{"formula": "Pd₄In₃Sn₂Sb", "sg": "P3m1", "xc": "PBEsol+DMFT", "calculated band-gap energy [eV]": 0.0}
{"formula": "RuAg₂Cu₃", "sg": "P3m1", "xc": "GGA-PBEsol", "density of electronic states g(E) within roughly 0.2 eV on either side of the Fermi level [states/eV per atom]": 0.638, "largest atomic spin magnetic moment [μB]": 0.411}
{"formula": "HI3", "sg": "P21/m", "case": "at 4.5 GPa", "xc": "r²SCAN", "calculated smallest valence-to-conduction band gap at the same k-point [eV]": 0.382}
{"formula": "IrCuS₄", "sg": "Cmmm", "xc": "SevenNet-l3i5 (machine-learned potential)", "E_form [eV per atom]": 0.0}
{"formula": "Ti₅Ir", "sg": "C2/m", "xc": "GGA-PBEsol", "density of electronic states g(E) within roughly 0.2 eV on either side of the Fermi level [states/eV per atom]": 1.429, "G_VRH [GPa]": 64.61, "Young's modulus E in the Hill approximation [GPa]": 168.9, "ν_H": 0.307, "polycrystalline longitudinal sound velocity [km/s]": 5.523, "aggregate shear-wave velocity V_S [km/s]": 2.915}
{"formula": "PdO₂F₅", "sg": "P1", "case": "pressure: 1 GPa", "xc": "r2SCAN+D3(BJ)", "remark": "doubtful: two programs disagree under rev-vdW-DF2", "shortest O–neighbor distance in the first coordination shell [Å]": 1.165, "longest O bond length in the first coordination shell [Å]": 1.165}
{"formula": "Pb₃TaZr₂O₉", "sg": "P3̄m1", "case": "using the Pb₃TaTi₂O₉ cell parameters", "xc": "r²SCAN", "mean nearest-neighbour (NN) spacing [Å]": 2.132, "Zr-site bond length averaged over the 6 nearest neighbours [Å]": 2.019}
{"formula": "ordered W₀.₅Mo₀.₅O₃", "sg": "R3m", "xc": "r²SCAN", "E_form [eV per atom]": -2.2}
{"formula": "ordered Mo₂Si₀.₅Ge₀.₅", "sg": "Pmc2₁", "xc": "HSE", "density of electronic states g(E) within roughly 0.4 eV on either side of the Fermi level [states/eV per atom]": 0.583}
{"formula": "BaHfPd₂Sb₂", "sg": "P3̄m1", "xc": "MACE-MPA-0 (machine-learned potential)", "single-crystal elastic constant C44 [GPa]": 33.37, "ν_H": 0.304, "polycrystalline longitudinal sound velocity [km/s]": 3.384, "aggregate shear-wave velocity V_S [km/s]": 1.795, "θ_D from elastic constants [K]": 204.0}
{"formula": "NbGe₂O₆", "sg": "P3̄1m", "xc": "r²SCAN", "cell parameter a [Å]": 4.873, "length of lattice vector c [Å]": 4.452, "density ρ [g cm⁻³]": 6.059, "mean nearest-neighbour (NN) spacing [Å]": 1.919}
{"formula": "Ba₃SrRh₂O₉", "sg": "P3̄m1", "xc": "GGA-PBEsol", "net magnetization [μB/atom]": 0.3}
{"formula": "MgAl2S4", "sg": "R-3m", "xc": "GGA-PBEsol", "hole effective mass (harmonic mean over directions) [m₀]": 0.916}
{"formula": "Sr₂CaMgCl₈", "sg": "Cmmm", "xc": "PBEsol+D3(BJ)", "conduction-band effective mass [m₀]": 0.52}
{"formula": "LiLa₂RuO₆", "sg": "C2/m", "xc": "HSE", "volume [Å^3/atom]": 12, "lab value": "LiLa2RuO6 (P21/c): volume = 12.20 Å³/atom (diffraction)"}
{"formula": "CaPdCuGa₂", "sg": "I4̄m2", "xc": "PBEsol+DMFT", "largest long-lived d-shell local moment in the paramagnetic state [μB]": 0.013, "maximum instantaneous local moment of a d shell [μB]": 0.672, "quasi-particle mass in units of the bare band mass": 1.004}
{"formula": "S (sulfur)", "sg": "P3₂21", "case": "pressure: 0.5 GPa", "xc": "PBEsol+D3(BJ)", "calculated smallest valence-to-conduction band gap at the same k-point [eV]": 2.238}
{"formula": "UAsSe", "sg": "P4/nmm", "xc": "optB86b-vdW", "calculated band-gap energy [eV]": 0.0, "lab value": "band gap = 0 eV (PbFCl type, metallic, no gap)"}
{"formula": "MgTa2O6", "sg": "P42/mnm", "case": "-3% uniaxial strain along [110]", "xc": "r2SCAN+SOC", "conduction-band effective mass [m₀]": 1.44}
{"formula": "MgGaF₅", "sg": "C2/c", "xc": "r²SCAN", "conduction-band effective mass [m₀]": 0.57}
{"formula": "SrCu₂O₃", "sg": "Cmmm", "case": "+1.2% shear deformation between [001] and [010]", "xc": "GGA-PBEsol", "density of electronic states g(E) within roughly 0.2 eV on either side of the Fermi level [states/eV per atom]": 0.312, "elastic strain energy [meV/atom]": 0.109, "tangential stress [GPa]": 0.224}
{"formula": "BaAl4Se7", "sg": "C2/c", "xc": "r²SCAN", "conduction-band effective mass [m₀]": 0.29}
{"formula": "ScIn3N4", "sg": "P-43m", "xc": "SG4", "volume [Å^3/atom]": 15}
{"formula": "TiPd₃SiGe", "sg": "P6̄m2", "xc": "GGA-PBEsol", "density of electronic states g(E) within roughly 0.2 eV on either side of the Fermi level [states/eV per atom]": 0.629}
{"formula": "Zr₂AuAl₃", "sg": "R3̄m", "xc": "vdW-DF-cx", "volume [Å^3/atom]": 18}
{"formula": "K5PdAgO2", "sg": "P4/mmm", "xc": "r²SCAN", "remark": "doubtful: the gap is so narrow that the bands may be inverted", "conduction-band effective mass [m₀]": 0.56}
{"formula": "ordered In₀.₂Al₀.₈P₀.₂Sb₀.₈", "sg": "I4̄", "case": "pressure: 1 GPa", "xc": "HSE", "cell parameter a [Å]": 9.565, "length of lattice vector c [Å]": 6.060, "density ρ [g cm⁻³]": 4.437, "mean nearest-neighbour (NN) spacing [Å]": 2.537, "shortest Al–neighbor distance in the first coordination shell [Å]": 2.396, "longest Al bond length in the first coordination shell [Å]": 2.656}
{"formula": "HfV₃Al₂C₂", "sg": "P3m1", "xc": "RPA@r2SCAN", "E_form [eV per atom]": -0.5}
{"formula": "AuTaCl₆", "sg": "R3̄", "xc": "GGA-PBEsol", "calculated smallest valence-to-conduction band gap at the same k-point [eV]": 1.117}
{"formula": "ordered Ti₀.₂₅Zr₀.₇₅Pt", "sg": "Pmmm", "xc": "vdW-DF3-opt2", "volume [Å^3/atom]": 18}
{"formula": "Ba2LaTaO6", "sg": "R-3", "xc": "SevenNet-l3i5 (machine-learned potential)", "volume [Å^3/atom]": 17}
{"formula": "Li₂CuTaS₄", "sg": "Pc", "xc": "GGA-PBEsol", "conduction-band effective mass [m₀]": 1.25}